Calculated properties

Q: What does EAM (force field) give for CoAu2Ag [C2/m, monoclinic]?
A: The average volume per atom is 15 Å3/atom.

Task: estimate the PBE+D3(BJ) result for diantimony trisulfide [R-3m, rhombohedral].
Answer: average volume per atom 24 Å3/atom
When Sb2S3 (Pnma) is measured, the volume is 24.16 Å³/atom (diffraction).

Task: estimate the DFT-PBEsol result for ordered Sn0.25Si0.75C [P3m1, trigonal].
Answer: average volume per atom 12 Å3/atom

Q: What does PET-OMAD-S (machine-learned potential) give for HfWZr2Si4 [Pm, monoclinic] (-1% uniaxial strain along [010])?
A: The average volume per atom is 16 Å3/atom.

Task: estimate the DFT-PBE result for Mn5CoPd10Sn4 [R-3m, rhombohedral].
Answer: average volume per atom 16 Å3/atom

Q: What does DFT-PBE give for TbFe10Si2 [Immm, orthorhombic]?
A: The average volume per atom is 13 Å3/atom.

Task: estimate the DFT-PBEsol result for CoPdSi2Ge2 [R-3m].
Answer: average volume per atom 15 Å3/atom

Task: estimate the DFT (LDA) result for Ta2NbP3 [Ima2].
Answer: average volume per atom 17 Å3/atom

Task: estimate the DFT-PBE result for monoclinic ZrO2 [P21/c].
Answer: average volume per atom 12 Å3/atom
When it is measured, the volume is 11.72 Å³/atom (diffraction).

Q: What does SevenNet-l3i5 (machine-learned potential) give for ordered Mg0.75Zn0.25O [P4/mmm, tetragonal]?
A: The average volume per atom is 10 Å3/atom.

Q: What does DFT-PBEsol give for rutile titanium(IV) oxide [P42/mnm, tetragonal] (+4.5% uniaxial strain along [110])?
A: The average volume per atom is 11 Å3/atom.
Experimentally, unstrained TiO2 (P42/mnm) has a volume of 10.41 Å³/atom (diffraction).

Q: What does DFT-PBEsol give for PtNiSi2 [Pmn21, orthorhombic] (+1.5% biaxial strain in the (010) plane)?
A: The average volume per atom is 14 Å3/atom.

Q: What does DFT-PBE give for cubic scandium sesquioxide?
A: The average volume per atom is 12 Å3/atom.
In the lab, Sc2O3 (Ia-3) shows a volume of 11.80 Å³/atom (diffraction).

Task: estimate the MACE-MPA-0 (machine-learned potential) result for BaSrSnTiO6 [Pmmm, orthorhombic].
Answer: average volume per atom 13 Å3/atom

Task: estimate the DFT-PBEsol result for Nb6AlSiC4 [P-6m2, hexagonal].
Answer: average volume per atom 13 Å3/atom

Q: What does DFT-r2SCAN give for CaZnO2 [R-3m] (R3m order with 50% unlike pairs)?
A: The average volume per atom is 12 Å3/atom.